crystal & space group & case & method & remark & result & experiment \\
\hline
CoMnP & Pnma, #62 & - & PET-OMat-S (machine-learned potential) & - & volume per atom 11.3 Å^3/atom & volume 11.63 Å³/atom (diffraction) \\
ZrHfO$_{3}$Te & - & 2D form, uniaxial Δa/a$_{0}$ = +2%, with a the shortest lattice vector & PBE & doubtful & electron affinity 4.26 eV & - \\
Al & Im$\bar{3}$m, #229 & - & PBEsol & doubtful & average Fermi velocity 16.08 10⁵ m/s & - \\
ordered Rb$_{1.5}$K$_{1.5}$AgO & P$\bar{4}$m2, #115 & - & AM05 & - & second-order elastic constant C$_{33}$ 36.41 GPa; second-order elastic constant C$_{44}$ 9.57 GPa & - \\
W$_{3}$Ge$_{2}$Si$_{4}$ & Cm, #8 & at a pressure of 2 GPa & PBEsol & - & volume per atom 13.8 Å^3/atom & - \\
rhombohedral Ni$_{3}$Se$_{2}$ & - & - & revPBE & - & mean density of states in a window of roughly ±0.2 eV centred on E$_{F}$ 0.411 states/eV per atom & - \\
BiTl & Pm$\bar{3}$m, #221 & at a pressure of 0.5 GPa & revPBE+D3(BJ) & - & mean density of states in a window of roughly ±0.2 eV centred on E$_{F}$ 0.547 states/eV per atom; average Fermi velocity 11.62 10⁵ m/s & - \\
Mg3ZnS2Se2 & I4/mmm & - & HSE06@PBE & - & computed minimum vertical band gap 2.025 eV & - \\
Ni$_{2}$PtCoMo$_{4}$ & P4/mmm, #123 & - & vdW-DF & - & net spin moment 0.11 Bohr magnetons per atom & - \\
matlockite (PbFCl) & P4/nmm, #129 & biaxial ε$_{∥}$ = -3%, (001) plane & PBE & - & static dielectric constant ε$_{0}$ 35.8 & - \\
InP & - & - & PBE+D3(BJ) & - & volume per atom 25.9 Å^3/atom & volume 25.41 Å³/atom (diffraction) \\
AuCs & Pm$\bar{3}$m, #221 & -1.5% strain applied along the [111] axis & optB88-vdW & - & average electron effective mass 0.22 mₑ & - \\
Na2CO3 & C2/m & +3.6% biaxial strain in the (100) plane, other dimensions held & revPBE+D3(BJ) & - & average electron effective mass 0.63 mₑ & - \\
V$_{2}$CoSe$_{4}$ & C2/m, #12 & +1% strain applied along the [100] axis & rev-vdW-DF2 & - & mean density of states in a window of roughly ±0.2 eV centred on E$_{F}$ 0.774 states/eV per atom & - \\
ordered PbZr$_{0.5}$Hf$_{0.5}$O$_{3}$ & P4mm, #99 & - & PBEsol & - & average electron effective mass 0.32 mₑ & - \\
ordered KTa$_{0.5}$Nb$_{0.5}$O$_{3}$ & Fm$\bar{3}$m, #225 & - & PBEsol & - & volume per atom 12.7 Å^3/atom & - \\
SnSe & - & 2D form & PBE & - & cell parameter a 4.293 Å; b-axis lattice constant 4.392 Å; mean nearest-neighbour (NN) spacing 2.726 Å; thickness between the outermost atoms 2.743 Å & - \\
ordered Ga$_{1.5}$Al$_{0.5}$O$_{3}$ & R3, #146 & biaxial ε$_{∥}$ = -3%, (0001) plane & PBE & - & average electron effective mass 0.28 mₑ & - \\
LiAsO$_{3}$ & R$\bar{3}$c, #167 & biaxial ε$_{∥}$ = +1.5%, (0001) plane & PBEsol & - & cell parameter a 5.192 Å; c lattice constant 14.52 Å; density ρ 3.817 g/cc; mean nearest-neighbour (NN) spacing 1.762 Å; shortest Li–neighbor distance in the first coordination shell 2.138 Å; largest Li–ligand distance in the first coordination shell 2.138 Å & unstrained LiAsO3 (C2/c): density 3.66 g/cm³ (single crystal, pycnometry) \\
LiTi & P4/nmm, #129 & - & WC & doubtful & average Fermi velocity 2.489 10⁵ m/s & - \\
rutile GeO2 & P42/mnm & - & rigid-ion Morse (force field) & - & second-order elastic constant C$_{44}$ 168.8 GPa; Poisson's ratio from the Hill-averaged bulk and shear moduli 0.256; polycrystalline longitudinal sound velocity 9.014 km/s; speed of sound (shear waves, polycrystal) 5.164 km/s; elastic Debye temperature θ$_{D}$ 809.2 K & C44 161.5 GPa (rutile structure, 298 K), Poisson's ratio 0.26 (tetragonal), longitudinal speed of sound 8.56 km/s (rutile, 298 K), transverse speed of sound 4.9 km/s (rutile, 298 K), Debye temperature 870 K (tetragonal) \\
HgF$_{2}$ & Fm$\bar{3}$m, #225 & at the lattice parameters of CdF$_{2}$ & PET-OMAD-S (machine-learned potential) & - & bulk modulus K 162 GPa & HgF2 (Fm-3m): bulk modulus 94.4 GPa (powder, high-pressure X-ray diffraction) \\
rutile HfO2 & P42/mnm & - & HSE06 & - & computed VBM–CBM gap 5.55 eV & HfO2 (phase not stated): band gap 5.8 eV \\
SnHfPb$_{2}$O$_{6}$ & I4mm, #107 & - & PBEsol & - & direction-averaged hole mass m$_{h}$ (harmonic mean) 0.659 mₑ & - \\
ZnSe & - & - & PBEsol & - & VRH shear modulus G 28.66 GPa; E$_{VRH}$ 75.04 GPa; second-order elastic constant C$_{11}$ 89.18 GPa; second-order elastic constant C$_{12}$ 53.61 GPa; second-order elastic constant C$_{44}$ 39.47 GPa & shear modulus 29 GPa (polycrystal, 298 K), Young's modulus 70 GPa (polycrystal, CVD), C11 81 GPa (298 K), C12 48.81 GPa (single crystal), C44 40 GPa (zincblende, 298 K) \\
tetragonal TiBaO$_{3}$ & P4mm, #99 & - & MACE-MPA-0 (machine-learned potential) & without LO-TO splitting & ω$_{max}$(Γ) 554 cm-1 & highest zone-centre phonon 515 cm⁻¹ (single crystal, Raman) \\
CdSnSbBi & R3m & - & PET-OMAD-S (machine-learned potential) & - & volume per atom 35.6 Å^3/atom & - \\
ScInCu$_{2}$O$_{4}$ & P$\bar{3}$m1, #164 & biaxial ε$_{∥}$ = +1.5%, (11$\bar{2}$0) plane & PBE & - & cell parameter a 3.329 Å; c lattice constant 11.76 Å; density ρ 5.236 g/cc; mean nearest-neighbour (NN) spacing 1.944 Å; shortest Cu–neighbor distance in the first coordination shell 1.859 Å; largest Cu–ligand distance in the first coordination shell 1.878 Å & - \\
Li$_{3}$Sb & Fm$\bar{3}$m, #225 & - & GW (G0W0 from PBEsol) & - & computed minimum vertical band gap 3.171 eV & Li3Sb (Fm-3m): smallest direct gap 3.1 eV (film, optical) \\
ZrSiTe & P4/nmm & -1% uniaxial strain along [110] & PBE+D3(BJ) & - & cell parameter a 3.671 Å; c lattice constant 9.116 Å; density ρ 6.676 g/cc; mean nearest-neighbour (NN) spacing 2.750 Å; shortest Si–neighbor distance in the first coordination shell 2.584 Å; largest Si–ligand distance in the first coordination shell 2.794 Å & unstrained ZrSiTe (tetragonal, P4/nmm): a = 3.692 Å, density 6.309 g/cm³ (X-ray density from lattice parameters) \\
Al$_{4}$RhNi$_{2}$Co & P4/mmm, #123 & - & LDA & - & mean density of states in a window of roughly ±0.4 eV centred on E$_{F}$ 0.550 states/eV per atom; spin polarization near the Fermi level -0.99 %; largest local magnetic moment (spin contribution) 0.232 μ_B & - \\
Ni$_{6}$Y$_{3}$Si$_{2}$ & Im$\bar{3}$m, #229 & +1.2% strain applied along the [111] axis & PBE & - & E$_{strain}$ 1.199 meV/atom & - \\